## Rb2CuSbCl6 (Fm-3m)
r2SCAN results
V/N: 27 Å³/atom

## Ta7ZrC8 (P2/m), external pressure of 7.5 GPa
r2SCAN results
V/N: 11 Å³/atom

## Ba2Ge2S3Se3 (C2/m)
rev-vdW-DF2 results
V/N: 25 Å³/atom

## AlRuBi2O6 (R-3)
MACE-MPA-0 (machine-learned potential) results
V/N: 12 Å³/atom

## ordered Zr0.25Ti0.75O2 (Cm), external pressure of 5 GPa
GFN1-xTB (tight binding) results
V/N: 11 Å³/atom

## SnSi2O6 (C2)
revPBE+D3(BJ) results
V/N: 13 Å³/atom

## NaCl-type ScAs
PBEsol results
V/N: 20 Å³/atom
measured: volume 20.39 Å³/atom (diffraction)

## SnGeSi2O8 (C2), +1.2% biaxial strain in the (100) plane
LDA results
remark: doubtful: it relaxed to a cell whose proportions differ from the given one's by over 8%
V/N: 13 Å³/atom

## cubic RuSrO3, external pressure of 7.5 GPa
MACE-MPA-0 (machine-learned potential) results
V/N: 12 Å³/atom
measured: RuSrO3 (Pnma) at ambient pressure: volume 12.08 Å³/atom (diffraction)

## ordered In0.75Ga0.25Te0.5Se0.5 (P3m1), +1.5% (0001) biaxial strain
PBE+D3(BJ) results
V/N: 31 Å³/atom

## α-LiAlO2 (R-3m), -0.5% uniaxial strain along [0001]
PBEsol results
V/N: 8 Å³/atom
measured: unstrained LiAlO2 (P41212): volume 10.52 Å³/atom (diffraction)

## ordered Zr0.5Ti0.5Cu (Cm), +0.5% [001] uniaxial strain
MACE-MPA-0 (machine-learned potential) results
V/N: 16 Å³/atom

## BP (Fmm2)
r²SCAN+rVV10 results
V/N: 17 Å³/atom
measured: BP (F-43m): volume 11.77 Å³/atom (diffraction)

## W2SSeTe2 (P3m1), at 1 GPa
rev-vdW-DF2 results
V/N: 22 Å³/atom

## ordered W0.5Mo0.5O3 (P4cc), -1.5% (100) biaxial strain
CHGNet 0.3.0 (machine-learned potential) results
V/N: 14 Å³/atom

## PdNi (R-3m)
PBE results
V/N: 13 Å³/atom

## alpha-Ti (P63/mmc)
r2SCAN results
V/N: 17 Å³/atom
measured: volume 17.64 Å³/atom (diffraction)

## ordered Sc0.25Ga0.25Al0.5N (Cm), -1.5% [010] uniaxial strain
PET-MAD-S 1.6 (machine-learned potential) results
V/N: 12 Å³/atom

## ReW3 (P2/m), +1% (001) biaxial strain
PET-MAD-S 1.6 (machine-learned potential) results
V/N: 16 Å³/atom

## Hf2N2O (Cmc21)
MACE-MPA-0 (machine-learned potential) results
remark: doubtful: it relaxed to a cell whose proportions differ from the given one's by over 8%
V/N: 18 Å³/atom

## PdCuNi2Co2 (P3m1), -1% [0001] uniaxial strain
PBE results
V/N: 12 Å³/atom

## In2Ni3 (R-3m)
PET-OMAD-S (machine-learned potential) results
V/N: 15 Å³/atom

## TaNb5C2N4 (C2/m), +0.8% biaxial strain in the (010) plane
r2SCAN results
V/N: 11 Å³/atom

## ordered Bi2Te1.5S0.5Se (Pm), -1% [001] uniaxial strain
PET-MAD-S 1.6+D3(BJ) (machine-learned potential) results
V/N: 31 Å³/atom

## ordered Ta0.25Nb0.75P (Pm), -0.5% [001] uniaxial strain
PET-OMAD-S (machine-learned potential) results
V/N: 16 Å³/atom

## α-MoSi2 (I4/mmm), -1.2% [001] uniaxial strain
PBE results
V/N: 13 Å³/atom
measured: unstrained MoSi2 (I4/mmm): volume 13.42 Å³/atom (diffraction)

## ScIn5N6 (Cm)
PBE results
V/N: 16 Å³/atom

## ordered SnS1.25Se0.75 (Cm)
PBEsol results
V/N: 24 Å³/atom

## WSnO5 (Amm2), -2% (010) biaxial strain
PBEsol results
V/N: 14 Å³/atom

## Sc3AlN4 (C2/m)
PET-OMat-S (machine-learned potential) results
V/N: 11 Å³/atom

## ordered Ga0.8Al0.2P0.8As0.2 (Imm2)
PET-OMat-S (machine-learned potential) results
V/N: 21 Å³/atom

## ordered TaGa0.5Al0.5 (Pmmm), -2.25% (001) biaxial strain
SevenNet-0 (machine-learned potential) results
remark: doubtful: it relaxed to a cell whose proportions differ from the given one's by over 8%
V/N: 17 Å³/atom